Crystal; Symmetry; System; Functional; Remark; Result; measured
KLi5Nb6O12; P-3m1; -; r2SCAN meta-GGA; -; "density ρ 5.68 g/cm^3; decomposition energy ΔE_d (compound minus competing phases) 9 meV atom⁻¹; atomization energy per atom 5.95 eV per atom"; -
sodium hexafluorogallate (Na3GaF6); R3; (0001)-oriented surface; r2SCAN meta-GGA; -; surface energy σ 0.46 J/m^2; -
chalcostibite copper antimony disulfide; Pnma; -; GGA-PBE; -; ΔE_f -0.26 eV per atom; formation enthalpy -126.9 kJ/mol, or -0.3288 eV/atom (powder, 298 K, EMF with a Cu+ solid electrolyte)
B8CaLi6O16; P2; -; r2SCAN meta-GGA; -; mean atomic volume 7.7 Å^3/atom; -
RbKSi2H6; R-3m; -; an estimate of the light of Eu²⁺ (r2SCAN+U ΔSCF, scaled to measurement, and a learned potential's force constants for a structure that it relaxed and DFT didn't); -; estimated photon energy of the 5d–4f luminescence of divalent europium 2.12 eV; -
HfPaTc2; Fm-3m; (100)-oriented surface; r2SCAN+rVV10; -; work function Φ 3.80 eV; -
Au2Ge2Rb; Cmcm; -; GGA-PBE; -; net magnetization 0.00 μB/atom; -
cubic boron arsenide; -; -; HSE06 hybrid DFT; -; calculated energy gap 1.83 eV; band gap 1.82 eV (zincblende)
F7PbSc; Imma; -; r2SCAN meta-GGA; -; mean atomic volume 17.5 Å^3/atom; -
Pd2SrY; P4/mmm; hydrogen interstitial; DFT-LDA; -; "E_b of one added H atom 0.67 eV; volume occupied by a single inserted H atom 1.9 Å^3; net cell magnetic moment change ΔM for one added H atom 0.00 Bohr magnetons"; -
Ag3CsTe2; C2/m; -; r2SCAN+rVV10; -; "density ρ 6.70 g/cm^3; atomization energy per atom 3.03 eV per atom"; -
Cl6HgSn; P312; -; r2SCAN+rVV10; -; mean atomic volume 24.7 Å^3/atom; -
Ni6Co3S8; R-3m; (0001) surface, no spin; GGA-PBE; -; surface energy σ 0.70 J/m^2; -
CaCdPt; Pnma; -; r2SCAN meta-GGA; -; ΔE_f -0.79 eV per atom; -
Na7Lu8AuS16; C2; -; r2SCAN meta-GGA; -; mean atomic volume 22.0 Å^3/atom; -
S3SiSn; Pnma; -; r2SCAN+rVV10; -; ΔE_f -0.62 eV per atom; -
Ag(100)|NiO|NiO|NiO at +0.4% strain; -; -; r2SCAN; -; "work function Φ 3.82 eV; ordering energy ΔE 129 meV; in-plane stress of the film 6.15 N/m; interface separation work (W_sep) 0.981 J/m^2"; -
lanthanum oxyselenide (La2O2Se); I4/mmm; -; r2SCAN meta-GGA; -; ΔE_f -3.39 eV per atom; -
solid solution of 10 mol% CdTe in ZnTe, As-doped at a level of 10^18.2 cm⁻³, after growth at 800 °C with anion share 0.4; -; -; HSE (33% exact exchange) defect energies in mass action; in holes, at the solubility limit; common logarithm of the doping limit per cubic centimetre 19.06; -
Br4CsIn3; Pmmn; (121)-oriented surface; r2SCAN+rVV10; -; surface energy σ 0.17 J/m^2; -
S2Sc; Immm; -; GGA-PBE; -; net magnetization 0.00 μB/atom; -
Na2ZnS2; Ibam; -; r2SCAN meta-GGA; -; net magnetization 0.00 μB/atom; -
technetium dioxide (TcO2); P21/c; spin-restricted; r2SCAN meta-GGA; -; mean atomic volume 10.5 Å^3/atom; -
Au3Ca5; I4/mcm; -; GGA-PBE; -; "density ρ 5.80 g/cm^3; decomposition energy ΔE_d (compound minus competing phases) -3 meV atom⁻¹; atomization energy per atom 3.03 eV per atom; electronic density of states at the Fermi level N(E_F) 0.59 per eV per atom"; -
Nb3S6Ti; P6322; -; r2SCAN meta-GGA; -; "largest site-resolved magnetic moment 0.77 Bohr magnetons; magnetisation μ_0M 0.00 T; absolute DOS spin polarization at E_F 0.0 %; magnetic energy difference ΔE = E_other − E_FM (lowest-energy other order) -81 meV per magnetic atom"; -
CsRh2Si2; I4/mmm; no spin; GGA-PBE; -; "density ρ 5.31 g/cm^3; atomization energy per atom 4.76 eV per atom; electronic density of states at the Fermi level N(E_F) 0.46 per eV per atom"; -
Fe5Ga2Ge3Mn4; Cmmm; -; r2SCAN meta-GGA; -; mean atomic volume 13.2 Å^3/atom; -
FeMnP4; P2/m; -; r2SCAN meta-GGA; -; mean atomic volume 13.0 Å^3/atom; -
monoclinic-phase HfO2 after addition of 1 fluorine, 3 oxygen and 1 silicon atoms and removal of 1 Hf (net defect charge −1, structure no. 612856); -; -; PBEsol; -; energy referenced to the starting point -2.63 eV; -
germanium selenide (GeSe); Cmc21; -; r2SCAN+D4; -; exfoliation energy 25.2 meV/Å^2; -
AlIn3As2Sb2/InAs heterostructure with a cation-first interface and +0.25% strain in InAs; -; -; GGA-PBEsol; -; absolute barrier strain 1.68 %; -
rubidium hydroxide (RbOH); Cmc21; -; HSE06 hybrid DFT; -; calculated energy gap 5.44 eV; -